Simulation summary

| Compound | Symmetry | System | Method | Result | measured |
|---|---|---|---|---|---|
| ordered Mg₀.₅Zn₀.₅O | P4/mmm, tetragonal | - | PW91 | atomic volume 9.9 Å^3/atom | - |
| VMoCSi | P3m1 | - | DFT-PBEsol | elastic-constant Debye temperature T_D 607.4 K | - |
| Ag₂Cl₆Pt | Fm3̄m, cubic | - | SCAN | m_e* 0.53 mₑ | - |
| C15 TaV2 | Fd-3m | - | DFT-r2SCAN | K_0 206 GPa | bulk modulus 194 GPa (resonant ultrasound spectroscopy) |
| C₂MoTa | P3̄m1, trigonal | - | SevenNet-0 (machine-learned potential) | C44 116.1 GPa; Hill-averaged Poisson ratio 0.334; polycrystalline longitudinal sound velocity 6.388 km s⁻¹; aggregate shear-wave velocity V_S 3.192 km s⁻¹; elastic-constant Debye temperature T_D 476.1 K | - |
| ZnSiN2 | P3m1 | - | DFT-PBEsol | C13 92.95 GPa; C33 405.2 GPa; C44 73.65 GPa; Hill-averaged Poisson ratio 0.282; polycrystalline longitudinal sound velocity 8.032 km s⁻¹; aggregate shear-wave velocity V_S 4.428 km s⁻¹ | - |
| AlB2-type B₂Nb | - | - | DFT-PBEsol | density of electronic states g(E) within roughly 0.2 eV on either side of the Fermi level 0.330 states/eV per atom; average Fermi velocity 8.351 10⁵ m/s; isotropic shear modulus μ (Hill approximation) 217.4 GPa; Hill-averaged Young's modulus 526.2 GPa; C11 616.3 GPa; C12 124.2 GPa | Young's modulus 630 GPa |
| ordered GaP₀.₅Sb₀.₅ | P4̄m2, tetragonal | on the lattice of Ga2PAs | PBE0 | calculated minimum direct energy gap 1.618 eV | - |
| ordered AlP₀.₂₅As₀.₇₅ | I4̄2m, tetragonal | - | DFT-PBE | calculated band gap E_g 1.40 eV | - |
| IrLaSi₃ | I4mm, tetragonal | - | DFT-PBE | atomic volume 18.3 Å^3/atom | volume 17.99 Å³/atom (diffraction) |
| ordered K₀.₂₅Li₀.₇₅Br | Pm3̄m, cubic | - | DFT-PBE | atomic volume 26.5 Å^3/atom | - |
| Hf₃MoN₄ | P6̄m2, hexagonal | - | DFT-PBEsol | density of electronic states g(E) within roughly 0.2 eV on either side of the Fermi level 0.515 states/eV per atom | - |
| AlB2-type B₂Hf | - | - | PBEsol+SOC | density of electronic states g(E) within roughly 0.2 eV on either side of the Fermi level 0.099 states/eV per atom | - |
| ordered Rb₀.₇₅Na₀.₂₅Br | Pm3̄m, cubic | - | PET-OMAD-S (machine-learned potential) | elastic-constant Debye temperature T_D 151.8 K | - |
| MgCu2-type BaRh₂ | - | - | DFT-PBEsol | atomic volume 19.5 Å^3/atom | - |
| rock-salt SrSe | Fm-3m | -3.6% biaxial strain in the (001) plane | DFT-HSE06 | calculated band gap E_g 2.83 eV | unstrained SrSe (NaCl type, Fm-3m): optical gap 3.73 eV (300 K, absorption edge) |